{"compound": "Sr4SbTe2Cl", "space_group": "I4/mmm", "system": "(100) slab, 16.3 Å thick", "method": "HSE06", "ionization energy [eV]": 4.0}
{"compound": "SrYAgSSe2", "space_group": "Cmcm", "system": "(110) surface, 7.8 Å film", "method": "r2SCAN+rVV10", "ionization energy [eV]": 5.3}
{"compound": "KRhF6", "space_group": "R-3", "system": "(11-20) slab, 11.2 Å thick", "method": "HSE12s", "ionization energy [eV]": 10.4}
{"compound": "SrYAuSe3", "space_group": "P21/m", "system": "(010) slab, 4.1 Å thick", "method": "HSE06", "ionization energy [eV]": 5.6}
{"compound": "SC16 GaAs", "space_group": "Pa-3", "system": "(001) surface, 3.5 Å film", "method": "HSE06", "ionization energy [eV]": 5.9, "experiment": "GaAs (F-43m): ionisation energy = 5.68 eV ((001) face, 4x6 reconstruction, work function plus Fermi level position)"}
{"compound": "SrCa5O6", "space_group": "C2/m", "system": "(010) surface, 10.3 Å film", "method": "r2SCAN+D3(BJ)-ATM", "ionization energy [eV]": 3.9}
{"compound": "Mg2Pb3S3Se2", "space_group": "R3m", "system": "(11-20) surface, 8.1 Å film", "method": "MS2", "remark": "doubtful: the cells may differ in a second way, such as a distortion that only some of them made, so their differences needn't come from the stated change", "ionization energy [eV]": 5.2}
{"compound": "cubic dicalcium stannide", "system": "(110) slab, 10.6 Å thick", "method": "HSE06", "ionization energy [eV]": 3.7}
{"compound": "In5P4Sb", "space_group": "Cm", "system": "(010) surface, 6.4 Å film", "method": "PBEsol", "ionization energy [eV]": 5.1}
{"compound": "CsMgTlCl6", "space_group": "P312", "system": "(11-20) surface, 13.3 Å film", "method": "r²SCAN", "ionization energy [eV]": 7.4}
{"compound": "Cd3Zn3S4Se2", "space_group": "C2", "system": "(100) slab, 12.1 Å thick", "method": "PBEsol", "ionization energy [eV]": 5.9}
{"compound": "Cu2SnS3", "space_group": "Imm2", "system": "(010) surface, 17.1 Å film", "method": "HSE06", "ionization energy [eV]": 5.4, "experiment": "Cu2SnS3 (Cc): ionisation energy = 5.18 eV (powder, photoemission yield spectroscopy)"}
{"compound": "Hf2TiS5Se", "space_group": "Cm", "system": "sheet, 2 layers", "method": "r2SCAN+rVV10", "ionization energy [eV]": 6.3}
{"compound": "LaPbO2Cl", "space_group": "P21/m", "system": "(010) surface, 8.2 Å film", "method": "r²SCAN", "ionization energy [eV]": 5.2}
{"compound": "sodium peroxide", "space_group": "Cmce", "system": "(110) slab, 4.3 Å thick", "method": "r²SCAN", "ionization energy [eV]": 3.3}
{"compound": "YTaN2O", "space_group": "Pmc21", "system": "(110) surface, 9.0 Å film", "method": "mBEEF", "ionization energy [eV]": 4.7}
{"compound": "YAgSe2", "space_group": "P212121", "system": "(001) slab, 6.8 Å thick", "method": "PBEsol", "ionization energy [eV]": 6.0}
{"compound": "Na2LiCoH6", "space_group": "P-3m1", "system": "(11-20) slab, 10.0 Å thick", "method": "TM", "ionization energy [eV]": 4.3}
{"compound": "Hf2SnS5Se", "space_group": "Cm", "system": "two-dimensional (2D) nanosheet, layer count 2", "method": "HSE06+D3(BJ)", "remark": "doubtful", "ionization energy [eV]": 6.9}
{"compound": "In4GaP5", "space_group": "I-4m2", "system": "(100) slab, 4.1 Å thick", "method": "PBEsol", "ionization energy [eV]": 5.4}
{"compound": "chalcopyrite GaAlAs2", "system": "(110) slab, 10.0 Å thick", "method": "HSE06", "ionization energy [eV]": 5.6}
{"compound": "Ga5N2PAs2", "space_group": "R3m", "system": "(11-20) slab, 3.6 Å thick", "method": "PBEsol", "ionization energy [eV]": 5.6}
{"compound": "SrTeO4", "space_group": "P2/c", "system": "(010) surface, 18.1 Å film", "method": "r2SCAN+rVV10", "ionization energy [eV]": 5.9}
{"compound": "Mg2Pb3S4Se", "space_group": "R-3m", "system": "(11-20) slab, 4.0 Å thick", "method": "PBEsol", "ionization energy [eV]": 5.3}
{"compound": "Ca5As4P4", "space_group": "C2/m", "system": "(010) slab, 18.1 Å thick", "method": "r²SCAN", "ionization energy [eV]": 3.8}
{"compound": "In3NAsSb", "space_group": "Cm", "system": "(010) surface, 8.2 Å film", "method": "LDA", "ionization energy [eV]": 5.0}
{"compound": "Mg2MnCl6", "system": "S substitutional on Cl (SCl) (next to 1 Mg and 2 Mn) in a sheet, on 1 of 18 sublattice sites", "method": "HSE06", "ionization energy [eV]": 7.0}
{"compound": "MgZn2F6", "space_group": "P-31m", "system": "(10-10) surface, 13.3 Å film", "method": "vdW-DF3-opt2", "ionization energy [eV]": 8.1}
{"compound": "SrCuInS3", "space_group": "P21/m", "system": "(010) slab, 7.8 Å thick", "method": "TASK", "ionization energy [eV]": 4.7}
{"compound": "YSc4N5", "space_group": "I4/m", "system": "(100) surface, 3.6 Å film", "method": "HSE06", "ionization energy [eV]": 4.1}
{"compound": "Mg3Hf2TiN6", "system": "(100) slab, ~13 Å thick, indexed on the ordered crystal's axes, outermost Mg replaced by Ca", "method": "HISS", "ionization energy [eV]": 3.5}
{"compound": "KGeF2Cl", "space_group": "P21/m", "system": "(010) slab, 5.9 Å thick", "method": "r²SCAN", "ionization energy [eV]": 6.4}